Calculated properties

## GaAlNAs (#25)
r²SCAN results
remark: doubtful
average DOS within approximately ±0.2 eV of the Fermi level: 0.082 states/eV per atom

## Li$_{4}$AgF$_{5}$ (#12), -1.5% biaxial strain in the (001) plane
PBEsol results
distance from Li to its farthest first-shell neighbor: 2.119 Å
lattice strain perpendicular to the (001) planes: 1.544 %

## triclinic CuWO4 (P-1)
LDA results
remark: doubtful
mean atomic volume: 10.3 Å^3/atom
expt.: volume 11.02 Å³/atom (diffraction)

## PbSnSSe (#11)
PET-OMAD-S (machine-learned potential) results
energy relative to the P2/m ordering: -9.298 meV/atom